Computed values

Au2CdSiS4 [Pmn21] by DFT (r2SCAN) => volume 23 Å³/atom
SiGe3 [Imm2] by rev-vdW-DF2 => volume 22 Å³/atom
Sc5AlGaN7 [R3m], -1.5% biaxial strain in the (0001) plane by MACE-MPA-0 (machine-learned potential) => volume 11 Å³/atom
4H-metallic silver, -2% [0001] uniaxial strain by SCC-DFTB (tight binding) => volume 19 Å³/atom [experiment: unstrained Ag (P63/mmc): volume 18.04 Å³/atom (diffraction)]
Na2AlH5 [P4/mmm] by DFT (r2SCAN) => volume 12 Å³/atom
GeSi2C2Sn [I-4m2] by PET-MAD-S 1.6 (machine-learned potential) => volume 15 Å³/atom
GeSi5 [P3m1] by DFT (r2SCAN) => volume 20 Å³/atom
In2Ga2NAs3 [P3m1] by SevenNet-l3i5 (machine-learned potential) => volume 23 Å³/atom
TaNbSi2 [R-3m] by DFT-PBEsol => volume 17 Å³/atom
Ti4Co2AgIn4 [P2/m] by SevenNet-l3i5 (machine-learned potential) => volume 18 Å³/atom
9R-barium metasilicate, (0001) plane strained biaxially by -0.75% by DFT-PBEsol => volume 12 Å³/atom
C11H20N2O3 [P1] by SevenNet-0+D3(BJ) (machine-learned potential) => volume 8 Å³/atom [experiment: volume 8.64 Å³/atom (298 K, diffraction)]
Mn2Ti3GaS8 [R-3m] by MACE-MPA-0 (machine-learned potential) (remark: not the ground state) => volume 19 Å³/atom
Sr4SbAsBr2 [P21/m] by DFT (r2SCAN) => volume 35 Å³/atom
Eu2STe [P4/mmm] by SevenNet-l3i5 (machine-learned potential) => volume 31 Å³/atom
V4ZnAlC2 [P-6m2], +1% [1-100] uniaxial strain by DFT-PBEsol => volume 12 Å³/atom